DFT results

Compound	Space group	Case	Theory	Remark	Result	experiment
PbSe4Tm2	Pnma	-	r2SCAN+rVV10	-	density ρ 7.66 g/cm^3; energy above the convex hull of competing phases 8 meV/atom	density = 7.594 g/cm³ (orthorhombic, calculated from X-ray cell)
B2GaLuO6	R-3	(10-14) facet	r²SCAN	-	surface energy per unit area 0.9 J/m²	-
MnZn5Zr6	Immm	-	r²SCAN	-	density ρ 7.15 g/cm^3; energy above the convex hull of competing phases 39 meV/atom; cohesion energy 3.98 eV/atom; total density of states (TDOS) at EF 0.49 per eV per atom	-
As2CoZr3	Pnma	-	r²SCAN	-	equilibrium crystal shape (ECS) elongation 1.03; ECS flatness 1.05; Wulff-averaged surface energy 1.61 J/m²; formation energy ΔEf for a 5 nm crystallite -0.744 eV/atom; Wadell sphericity of the Wulff polyhedron 0.94	-
In2P2Sr	P63/mmc	(21-30) facet	r²SCAN	-	surface energy per unit area 0.8 J/m²	-
CrO4Ra	I41/a	-	r²SCAN	-	average volume per atom 17 A^3/atom	-
orthorhombic bismuth ferrite	-	-	r2SCAN+U	-	density ρ 8.64 g/cm^3; energy above the convex hull of competing phases 23 meV/atom	BiFeO3 (phase not stated): density = 8.38 g/cm³ (ceramic, X-ray density, nominal composition, minor impurity phases present, X-ray diffraction)
fluorite-type strontium chloride	Fm-3m	-	r²SCAN	-	ΔEf -2.9 eV/atom	formation enthalpy = -828.4 kJ/mol (298 K)
Ca2S4Sn	Cmmm	neutral S vacancy	r²SCAN	-	change in total cell magnetization due to one vacancy 0.00 Bohr magnetons	-
Sb3Te2	P-3m1	-	GGA-PBEsol	-	bulk elastic modulus 44 GPa	-
S2Sb2Te	Pnma	-	r2SCAN+rVV10	-	shear modulus of elasticity 11 GPa; elastic modulus 28 GPa	-
CsLaTe3Zn	Cmcm	-	r2SCAN+rVV10	-	average volume per atom 38 A^3/atom	volume = 37.97 Å³/atom (153 K, diffraction)
AlBiCdTe	R3m	-	HSE	-	magnetization M 0.0 Bohr magnetons per atom	-
ZrMoN2	Pnma	-	r²SCAN	-	magnetization M 0.0 Bohr magnetons per atom	-
CuTbTe2	P3m1	(10-12) facet	band alignment (HSE06, as a correction to r2SCAN+rVV10)	a learned potential puts a cut that couldn't be used 0.11 J/m² lower; 4f levels left out	HSE06 limiting barrier height for carriers from GaAs -0.34 eV; HSE06 valence band offset (hole barrier) from GaAs at the most stable surface -0.34 eV; HSE06 CBO vs. GaAs at the lowest-energy facet -0.03 eV	-
Ag2BaMnO8V2	P-3	-	HSE06+D3	-	average volume per atom 14 A^3/atom	volume = 13.95 Å³/atom (diffraction)
Ag6GaZn	P4/mmm	(112) facet	RPBE	on (112), next to Ag and Ga	dissociation barrier of adsorbed O2 (RPBE) 0.11 eV; final-state energy EFS for O2 dissociation (adjacent fragments, RPBE) -2.14 eV	-
GeSiTi	C2/c	(130) facet	DFT-LDA	-	vacuum work function 4.4 eV	-
CdC4HO4N3·2H2O	P21/c	(11-1) surface	r2SCAN+rVV10	-	surface energy per unit area 0.4 J/m²	-
B2LaRu3	P6/mmm	(10-10) facet	r²SCAN	on (10−10), O next to La, H to Ru	r2SCAN E_act for H2O_ads dissociation 0.47 eV; energy of the H2O dissociation transition state with the r2SCAN functional -0.5 eV	-
Ba2Cl2HgO2	C2/m	(001) facet	HSE06, as a correction to r2SCAN+rVV10	-	HSE06 ionisation potential (IP) 6.45 eV; EA (HSE06) 1.40 eV	-
Co5Ru11	P4/mmm	(110) surface	r²SCAN	perhaps lowered by a distortion	surface energy per unit area 2.3 J/m²	-
HfPt2Si	Cmcm	-	GGA-PBEsol	-	magnetization M 0.0 Bohr magnetons per atom	-
Si4Ta3Y2	Pnma	-	r²SCAN	-	bulk elastic modulus 153 GPa	-
NiAs-type IrSb	-	-	r²SCAN	-	average volume per atom 20 A^3/atom	-
rock-salt CaO	Fm-3m	(100) surface	r2SCAN+U+rVV10	-	surface energy per unit area 0.9 J/m²	CaO (Fm-3m): mean surface energy = 1.31 J/m² (296 K, total surface energy, heat of solution)
InO8Te2V	P21/c	scheme: MBD-FI, parts: layers	HSE06+MBD-FI (on r2SCAN+U+rVV10's structures)	-	interlayer binding energy (HSE06+MBD-FI) 24.5 meV Å⁻²	-
A15 Mo3Sn	-	-	r²SCAN	-	shear modulus of elasticity 111 GPa; elastic modulus 286 GPa	-
GaMn2Pt5	Cmmm	(221) facet	r²SCAN	-	surface energy per unit area 1.7 J/m²	-
TlSe-type thallium indium ditelluride	-	-	r2SCAN+rVV10	-	density ρ 7.27 g/cm^3; energy above the convex hull of competing phases -78 meV/atom; cohesion energy 2.98 eV/atom	-
Cd3MgSe4	P-43m	-	the study of doping limits (r2SCAN+rVV10, against HSE06's band edges)	-	n-type doping limit (E_CBM − EF) -0.63 eV; p-type Fermi-level pinning energy above the valence-band maximum 0.08 eV; lesser of the p-type doping limit above EV and the n-type doping limit below EC -0.63 eV	-
Ga2GeNa2S6	Fdd2	-	r²SCAN	-	magnetization M 0.0 Bohr magnetons per atom	-